Within GGA-PBEsol, EuMnCoP2 [I-4m2] is found to have an E_form of -1.0 eV atom⁻¹.
Within HSE06, ordered Cs₀.₄Li₀.₆At [C2/m] (ε_biax = +3.6% in the (100) plane, all other strains zero) is found to have a computed smallest valence-to-conduction band gap at the same k-point of 3.678 eV, a total energy per atom referenced to zero strain of 6.415 meV/atom and a mean in-plane stress σ_∥ (positive = tensile) of 0.618 GPa.
Within GGA-PBEsol, TlCuHfSe₃ [Cmcm] is found to have a polycrystalline shear modulus in the Voigt-Reuss-Hill approximation of 25.65 GPa, a Hill Young's modulus E_H of 64.40 GPa, a Poisson's ratio from the Hill-averaged bulk and shear moduli of 0.255, a polycrystalline longitudinal sound velocity of 3.056 km/s and a transverse elastic wave velocity in the polycrystal of 1.752 km/s.
Within r²SCAN, MgS [P42/mnm] is found to have a lowest optical phonon frequency at Γ (imaginary shown as negative) of 59.14 cm⁻¹, an orientation-averaged phonon thermal conductivity at 300 K of 20.82 W/mK, a lattice thermal conductivity κ_⊥ (normal to c) at 300 K of 18.40 W/mK, a κ_L,c(300 K) of 25.66 W/mK and a mean phonon thermal conductivity κ_ph at 300 K, excluding phonon-isotope scattering of 21.57 W/mK.
Within GGA-PBEsol, ZrV₂CuN [P4/mmm] is found to have a cell volume per atom of 13 Å³/atom.
Within RPA@r2SCAN, HfAuAgZn [F4̄3m] is found to have an E_form of -0.2 eV atom⁻¹.
CdMgSSe [P-4m2] was studied in r²SCAN, where its mass density equals 4.004 g cm⁻³, its mean nearest-neighbour distance equals 2.525 Å, its a equals 4.188 Å, its unit cell dimension c equals 11.72 Å and its Mg-site bond length averaged over the 4 nearest neighbours equals 2.515 Å.
Within SCAN+rVV10, K₂CaCdP₂ [P4̄m2] is found to have an electron band mass of 0.18 mₑ.
Ba4Zr3PbO12 [Im-3m] (+0.8% uniaxial strain along [111]) was studied in HSE06, where its lowest optical phonon frequency at Γ (imaginary shown as negative) equals 51.14 cm⁻¹.
Within optB88-vdW, D019 WCo₃ [P6₃/mmc] is found to have a computed band gap E_g of 0.0 eV.
BiSbIn₂O₆ [R3] was studied in GGA-PBEsol, where its E_form equals -1.4 eV atom⁻¹.
Within BEEF-vdW, CuIn₂AsSe₂ [I4̄m2] is found to have a cell volume per atom of 28 Å³/atom.
Within r²SCAN, Fe2CoNi3 [P2/m] is found to have a magnetization M of 1.6 μ_B/atom.
Within GGA-PBEsol, infinite-layer CaCuO₂ is found to have a ρ_0λ within the basal plane of 12.29 10⁻¹⁶ Ω m² and a ρ × λ parallel to the c axis of 844.9 10⁻¹⁶ Ω m².
Zr4BiAs3Se4 [Cm] was studied in AM05 (remark: doubtful: it includes the strain energy of another functional's geometry), where its E_form equals -1.0 eV atom⁻¹.
Within r2SCAN-L, BaCuZn₃ [I4mm] is found to have a cell volume per atom of 21 Å³/atom.
Within AK13, SrAl2Ge2O8 [P-3] (remark: doubtful) is found to have a hole effective mass m_h* harmonically averaged over directions of 8.302 mₑ.
Within r2SCAN+D3(BJ), ordered Ta₀.₂₅Nb₀.₇₅S₂ [R3m] is found to have a cell volume per atom of 19 Å³/atom.
KMgPCl₆ [P312] was studied in HSE06, where its computed smallest valence-to-conduction band gap at the same k-point equals 4.120 eV.
Within r²SCAN, zinc-blende BP [F-43m] (+2% uniaxial strain along [110], other dimensions held) is found to have a static dielectric constant ε_0 of 9. As measured, unstrained BP (cubic, F-43m) has a static permittivity of 11 (298 K).
Within HISS+SOC, TiIr2In [P4/mmm] is found to have a computed band gap E_g of 0.0 eV.
Pb₃Sn₂S₃Se₂ [R3m] was studied in HSE06, where its a equals 4.235 Å, its unit cell dimension c equals 51.86 Å, its mass density equals 6.886 g cm⁻³ and its mean nearest-neighbour distance equals 2.965 Å.
Mn₂RuC₆N₆ [P3̄1m] was studied in WC (remark: not the ground state), where its computed band gap E_g equals 1.9 eV.
Within GGA-PBEsol, rock-salt TiC (uniaxial strain ∥ [111]: -1%) is found to have a DOS within ~0.2 eV of E_F of 0.149 states/eV per atom, a total energy per atom referenced to zero strain of 1.221 meV/atom and a longitudinal stress in uniaxial tension (+) or compression (−) of -4.083 GPa.
Zr₂Ir [I4/mcm] was studied in HSE06, where its computed band gap E_g equals 0.0 eV. As measured, Zr2Ir (I4/mcm) has a band gap of 0 eV (a metal, no gap).
Within GGA-PBEsol, NbGaBr6 [R-3] is found to have an E_form of -0.9 eV atom⁻¹.
SrLa₂Te₂F₄ [I4/mmm] was studied in HSE06, where its cell volume per atom equals 21 Å³/atom.
Pt₃Se₄Te₂ [P3̄m1] was studied in vdW-DF2, where its cell volume per atom equals 26 Å³/atom.
Within HSE06, KTe [Pbam] is found to have a computed smallest valence-to-conduction band gap at the same k-point of 1.570 eV.
Within GGA-PBEsol, MgBe2F6 [P-31m] (remark: doubtful) is found to have a hole effective mass m_h* harmonically averaged over directions of 6.371 mₑ.
HfSiO4 [I41/amd] was studied in GGA-PBEsol, where its average high-frequency dielectric constant equals 3.998, its n_avg (long-wavelength limit, mean over directions) equals 2.000 and its n_e − n_o equals 0.058. When HfSiO4 (phase not stated) is measured, the electronic permittivity is 3.8.
Within SCAN+rVV10, 3R graphite (C) (uniaxial strain ∥ [112̄0]: -2%) is found to have a cell volume per atom of 9 Å³/atom. When unstrained C (R-3m) is measured, the volume is 8.74 Å³/atom (diffraction).